Simulation summary

| Compound | Symmetry | Case | measured | Theory | Computed band gap [eV] |
|---|---|---|---|---|---|
| ordered Si0.5Ge0.5 | P2_1/m | biaxially strained by +2% in the (001) plane | Si0.5Ge0.5 (alloy, amorphous): optical gap = 1.43 eV (film, hydrogenated a-Si,Ge:H, about 50 at.% Ge, magnetron sputtered, Tauc plot) | HSE | 0.98 |
| AlVO2Se2 | Cmmm | - | - | GGA-PBEsol | 0.00 |
| Pb6OTe5 | C2/m | - | - | revPBE | 0.68 |
| Co2VSi | Fm-3m | on the lattice of Co2FeSi | - | WC | 0.00 |
| SnGe6Si | P3m1 | - | - | PW91 | 0.00 |
| rock-salt GeSe | - | under an applied pressure of 0.5 GPa | GeSe (orthorhombic distorted rocksalt, Pnma) at ambient pressure: band gap = 1.1 eV | LDA | 0.00 |
| TaMoSe4 | P-6m2 | biaxially strained by +3% in the (0001) plane | - | PBE+D3(BJ) | 0.00 |
| ordered MgGe0.5Si0.5O3 | Cc | +3.6% strain along [010], no Poisson relaxation | - | HSE06@PBE | 5.39 |
| ordered Ge1.5Si1.5N4 | P-6 | biaxially strained by +1% in the (0001) plane | - | HSE06@PBE | 4.23 |
| Sc5GaN6 | P2/m | fixed Sc5InN6 cell | - | rVV10 | 0.37 |
| cubic perovskite PbZrO3 | - | - | - | RPBE | 2.49 |
| ordered BaZr0.5Ti0.5O3 | P4/mmm | - | BaZr0.5Ti0.5O3 (alloy, Pm-3m): band gap = 3.3 eV (diffuse reflectance) | GGA-PBE | 1.88 |
| CoAuCu2Sn4 | P3m1 | - | - | WC | 0.00 |
| Ge5SiN8 | Pm | - | - | HSEsol | 3.61 |
| CrB4 | Immm | - | - | revTPSS | 0.00 |
| SnGeSiS6 | Cc | under an applied pressure of 1 GPa | - | PBE0@PBE | 3.40 |
| B2 MgAu | Pm-3m | - | - | LDA | 0.00 |
| MoS2 | - | 2D form, +1.6% in-plane uniaxial strain perpendicular to the shortest lattice vector, other dimensions fixed | - | GFN1-xTB (tight binding) | 1.11 |
| InAsS4 | - | 2D form | - | r2SCAN+D3(BJ) | 0.00 |
| Na2La2SbCl5 | I4/mmm | - | - | PBE+D3 | 0.00 |
| Al4Te2SeS | P3m1 | at 1 GPa | - | HSE06@PBE | 1.41 |
| ZnCd2S2Se | P3m1 | - | - | PW91 | 0.98 |
| Ga2TeSe | P3m1 | - | GaTe0.5Se0.5 (alloy, monoclinic, C2/m): band gap = 1.8 eV (nanostructure, photoluminescence) | PBE+D3(BJ) | 0.30 |
| TiAl2 | Cmmm | +1.2% uniaxial strain along [100] | - | GGA-PBE | 0.00 |
| BiTaO4 | Cmc2_1 | - | BiTaO4 (P-1): band gap = 3.06 eV (powder, UV-vis diffuse reflectance) | HSE06@PBE | 4.00 |
| wurtzite BeTe | - | - | BeTe (F-43m): band gap = 2.8 eV (indirect) | GGA-PBE | 2.24 |
| GaInO3 | C2/m | at 4 GPa | GaInO3 (β-Ga2O3 type, C2/m) at ambient pressure: band gap = 3.3 eV (approximate) | GGA-PBEsol | 1.49 |
| Y2Re2AlSb | Amm2 | fixed Y2Mn2AlSb cell | - | GGA-PBE | 0.00 |
| TiCoBi | F-43m | - | - | r2SCANh | 1.41 |
| ordered MgS0.5Se0.5 | P3m1 | - | - | r2SCAN+D3(BJ) | 3.61 |
| defect chalcopyrite ZnIn2Se4 | - | - | band gap = 1.82 eV (defect chalcopyrite, 298 K) | r²SCAN | 1.49 |
| SnO2 | P4_2/nmc | - | SnO2 (rutile, P42/mnm): band gap = 3.5 eV | GGA-PBE | 0.38 |